DFT results

| Crystal | Symmetry | Case | Theory | Remark | Formation energy per atom [eV atom⁻¹] | experiment |
|---|---|---|---|---|---|---|
| orthorhombic BaBi2Pd | Cmcm | - | PBEsol | - | -0.7 | - |
| orthorhombic CdFe2O4 | Imma | - | r²SCAN | - | -1.5 | CdFe2O4 (Fd-3m): formation enthalpy -1065 kJ/mol (298 K) |
| Ga7P3As3Sb | Imm2 | - | PBEsol | - | -0.3 | - |
| trigonal AlH6KOs | P312 | - | HSE06 | - | -0.3 | - |
| Rb2LiAuH6 | I4/mmm | - | PET-MAD-S 1.6 (machine-learned potential) | - | -0.2 | - |
| rhombohedral ordered HgGaS1.5Se0.5 | R3m | - | SCAN+rVV10 | doubtful: it includes the strain energy of another functional's geometry | -0.3 | - |
| tetragonal HgPd2Sc3 | P4/mmm | - | HSE06 | - | -0.9 | - |
| monoclinic BaCaO7V2 | C2 | - | PBEsol | - | -2.8 | - |
| monoclinic C2HgN2Se2 | P2_1/c | - | HSE06+D3(BJ) | doubtful: it includes the strain energy of another functional's geometry | 0.4 | - |
| Mg2Zr4CN | P-3m1 | - | RPA@r2SCAN | - | -0.7 | - |
| hexagonal C2GaSeTi4 | P-6m2 | - | MACE-MPA-0 (machine-learned potential) | - | -0.9 | - |
| trigonal C2HfZr2 | P3m1 | - | PET-OMat-S (machine-learned potential) | - | -0.8 | - |
| tetragonal AgCu5Se | P4/mmm | - | PBEsol | - | 0.1 | - |
| tetragonal AgGa2NaTe4 | I-42m | - | r²SCAN | - | -0.5 | - |
| Pd3In | Fm-3m | - | SCAN+rVV10 | - | -0.4 | Pd3In (I4/mmm): formation enthalpy -212.6 kJ/mol (powder, 320 K, liquid-tin solution calorimetry) |
| monoclinic Ge4Ir3Ni | Pm | - | PBEsol | - | -0.4 | - |
| BaLa5Se8 | I-4 | - | r²SCAN | - | -2.3 | - |
| orthorhombic Al5Pd3 | Pmmm | - | PBEsol | - | -0.6 | - |
| orthorhombic Au4GdIn6 | Fddd | - | PBE+U | - | -0.3 | - |
| FePdB2 | Imma | spins ferromagnetic | LDA | doubtful: it includes the strain energy of another functional's geometry | -0.2 | - |
| rhombohedral BiI6InK2 | R3 | - | MACE-MPA-0 (machine-learned potential) | - | -1.0 | - |
| tetragonal ordered GaAs0.875Sb0.125 | I-42m | - | r²SCAN | - | -0.4 | - |
| orthorhombic Cu2I4Zn | Fmm2 | - | MACE-MPA-0+D3(BJ) (machine-learned potential) | - | -0.6 | - |
| triclinic Co2FeNiPd | P-1 | P-1 chemical order, 80% hetero-pairs | PET-OMat-S (machine-learned potential) | - | 0.0 | - |
| tetragonal KLaO6Sn2 | P4/mmm | - | PBEsol+D3(BJ) | doubtful: it includes the strain energy of another functional's geometry | -2.3 | - |
| HI3 | P21/m | - | PET-MAD-S 1.6+D3(BJ) (machine-learned potential) | - | -0.2 | - |
| monoclinic ordered Mg0.5Cd0.25Zn0.25Te | Cm | - | HSE06 | doubtful: it includes the strain energy of another functional's geometry | -0.8 | - |
| rhombohedral Fe6InSi | R-3m | - | WC | - | -0.1 | - |
| Cu2ZnSnS4 | Ama2 | - | HSE06 | doubtful: it includes the strain energy of another functional's geometry | -0.5 | Cu2ZnSnS4 (I-4): formation enthalpy -468 kJ/mol (at 298 K, by reaction calorimetry from simple sulphides) |
| Pb5C3Ge2 | P3m1 | - | PET-MAD-S 1.6 (machine-learned potential) | - | 1.1 | - |
| AgInSn | R3m | - | MS-PBEl | - | 0.0 | - |
| orthorhombic Al2O5Ti | Pnnm | - | r²SCAN | - | -3.3 | Al2O5Ti (Cmcm): formation enthalpy -2625.5 kJ/mol (298 K) |